C8H5FeNO2S (P21/m): theory against experiment

Volume. Calculations give 11.77 Å³/atom with r²SCAN+rVV10. Measurements give 12.27 Å³/atom (100 K, diffraction).